First-principles data

1. InGa5Al2P2As6 [Fmm2], -4.5% biaxial strain in the (001) plane: r2SCAN a-axis lattice constant 7.660 Å, b-axis length 7.661 Å, cell parameter along the c axis 23.58 Å, mass per unit volume 4.938 g/cm³, average nearest-neighbor distance 2.401 Å, minimum first-shell distance around Ga 2.360 Å
2. lead metaniobate [Pmma]: r2SCAN a-axis lattice constant 10.37 Å, b-axis length 3.880 Å, cell parameter along the c axis 6.392 Å, mass per unit volume 6.316 g/cm³, average nearest-neighbor distance 2.027 Å; vs expt.: PbNb2O6 (phase not stated): density = 6.6 g/cm³ (298 K)
3. Rh3Cu7 [Cm]: PBEsol a-axis lattice constant 15.53 Å, b-axis length 2.609 Å, cell parameter along the c axis 6.168 Å, mass per unit volume 10.31 g/cm³, average nearest-neighbor distance 2.522 Å, β angle of the conventional unit cell 103.8 °
4. antiperovskite Sc3InN [Pm-3m], at 4.5 GPa: r2SCAN a-axis lattice constant 4.409 Å, mass per unit volume 5.110 g/cm³, average nearest-neighbor distance 2.387 Å, minimum first-shell distance around Sc 2.204 Å, first-shell Sc bond distance (max.) 2.204 Å, volume strain ε_V -3.629 %; vs expt.: Sc3InN (Pm-3m) at ambient pressure: a = 4.448 Å (diffraction)